1. Ag1 Be1 Cu1 S4 Si1 in I$\bar{4}$, No. 82: GGA-PBEsol volume 17.4 Å³ per atom
2. CoSi2 in I4/mcm: HSEsol volume 11.5 Å³ per atom; vs experimental value: CoSi2 (Fm-3m): volume 12.87 Å³/atom (diffraction)